Calculated properties

* orthorhombic Ba₅Si₂N₆ (space group No. 19): r2SCAN cell volume per atom 18.9 Å3/atom; vs experiment: volume = 18.66 Å³/atom (diffraction)
* rhombohedral AgGeAsS (space group No. 160): r2SCAN cell volume per atom 23.1 Å3/atom